First-principles data

Compound; Space group; System; observed; Theory; Remark; Cell volume per atom [Å^3/atom]
CuBiH4; Cmmm; under 1 GPa pressure; -; LDA; -; 10.4
Zr3TiO6Se2; Pm; -; -; LDA; -; 14.3
rock-salt indium nitride; Fm-3m; -; InN (P63mc): volume = 15.39 Å³/atom (diffraction); PBEsol; doubtful; 12.6
TaNb5P6; R32; under 3 GPa pressure; -; PBE; -; 15.7
SnSiO4; I-4; biaxial ε∥ = +1%, (110) plane; -; PET-OMAD-S (machine-learned potential); -; 18.0
cubic strontium titanate; -; under 1.5 GPa pressure; SrTiO3 (Pm-3m) at ambient pressure: volume = 11.85 Å³/atom (diffraction); PBEsol; -; 11.7
B2 CoFe; -; -; volume = 11.66 Å³/atom (diffraction); BLYP; -; 12.1
layered hexagonal scandium nitride; -; -; ScN (Fm-3m): volume = 10.94 Å³/atom (diffraction); PBEsol; -; 13.1
MgCd2Zn3O6; Cm; -; -; PBEsol; -; 13.2
MoAlN2; P3m1; -; -; PBEsol; -; 11.0
theta-alumina; -; -1% [001] uniaxial strain; unstrained Al2O3 (C2/m): volume = 9.37 Å³/atom (diffraction); rigid-ion Morse (force field); -; 8.9
WO3; P4/nmm; -; volume = 13.83 Å³/atom (diffraction); PBEsol; -; 13.9
Li2I3; R-3c; under 8 GPa pressure; -; CHGNet 0.3.0 (machine-learned potential); -; 24.5
AuNiBi2; P-3m1; -; -; PBE; -; 23.1
SnSi2; Imm2; -; -; r²SCAN; -; 24.7
MgZnSn2O6; R3; biaxial ε∥ = -1%, (0001) plane; -; rigid-ion Morse (force field); -; 11.2
NdB6 (neodymium hexaboride); Pm-3m; -; volume = 10.05 Å³/atom (diffraction); PBE; -; 10.1
InSc3N4; Pmm2; biaxial ε∥ = +2%, (001) plane; -; r²SCAN; -; 13.9
MnCo2Ge; Fm-3m; -; -; RPBE; -; 12.1
CoPdSbAs; Pmm2; +1.2% biaxial strain in the (001) plane; -; r²SCAN; -; 17.2
Sc4C3N; Pm-3m; -; -; LDA; -; 11.8
Ba2AlTaSe6; P4/mmm; at 2 GPa; -; PBE; -; 26.0
CeZn5; P6/mmm; biaxial ε∥ = -1.2%, (11-20) plane; unstrained CeZn5 (P6/mmm): volume = 18.21 Å³/atom (diffraction); PBEsol; -; 16.5
TaNbN2; Pmm2; biaxial ε∥ = +1%, (010) plane; -; PBE; -; 11.1